Computed values

| Compound | Symmetry | System | lab value | Method | Remark | Result |
|---|---|---|---|---|---|---|
| molybdenum disulphide (MoS2) | - | two-dimensional crystal, +4.5% in-plane biaxial strain | - | LDA | without LO-TO splitting | top optical phonon 455 cm⁻¹ |
| B2 AlRu | Pm-3m | - | - | PBEsol | - | elastic constant C44 136.7 GPa |
| ordered Sn0.5Ge0.1Si0.4 | No. 160 | -2% (11-20) biaxial strain | - | PBEsol | - | volume 26.5 Å³ per atom |
| ZrSnSi2O8 | No. 71 | - | - | PBEsol | - | lattice constant a 5.887 Å; lattice constant b 6.360 Å; lattice constant c 6.495 Å; density 5.382 g/cm³; mean distance to the nearest neighbour 1.845 Å; shortest distance from Zr to its first shell of neighbours 2.043 Å |
| stannous oxide (SnO) | No. 64 | - | SnO (P4/nmm): volume = 18.13 Å³/atom (296 K, diffraction) | rVV10 | - | volume 18.8 Å³ per atom |
| Pb2Si3C3Sn2 | No. 160 | - | - | LDA | - | energy of formation 0.35 eV per atom |
| Cd3Zn3S5Se | No. 156 | - | - | LDA | - | hole mass (harmonic mean over directions) 0.315 m_e |
| ordered Ge0.5Si0.5O2 | No. 65 | +1% (100) biaxial strain | - | WC | - | calculated smallest direct gap 2.353 eV |
| cesium lithium indium iodide Cs2LiInI6 | No. 123 | pressurized to 2 GPa | - | CHGNet 0.3.0 (machine-learned potential) | - | volume 39.2 Å³ per atom |
| B2 IrAl | - | - | - | PBEsol | without LO-TO splitting | top optical phonon 294 cm⁻¹ |
| barium zirconium tin oxide Ba2ZrSnO6 | No. 123 | - | - | LDA | - | lattice constant a 5.796 Å; lattice constant c 4.129 Å; density 6.950 g/cm³; mean distance to the nearest neighbour 2.218 Å |
| Rb2SeCl3I3 | No. 160 | pressurized to 4 GPa | - | r²SCAN | - | calculated smallest direct gap 1.228 eV |
| half-Heusler HfNiSi | - | - | - | WC | - | hole mass (harmonic mean over directions) 0.716 m_e |
| thorium titanium boride ThTiB4 | No. 65 | - | - | PET-MAD-S 1.6 (machine-learned potential) | - | energy of formation -0.77 eV per atom |
| ordered Hf0.5Zr0.5O2 | No. 65 | - | - | HSE06@PBE | - | calculated smallest direct gap 5.593 eV |
| ordered Al0.75In0.25P | No. 215 | under biaxial strain of +1% in the (001) plane, other dimensions fixed | - | PBE | - | calculated band gap 1.77 eV |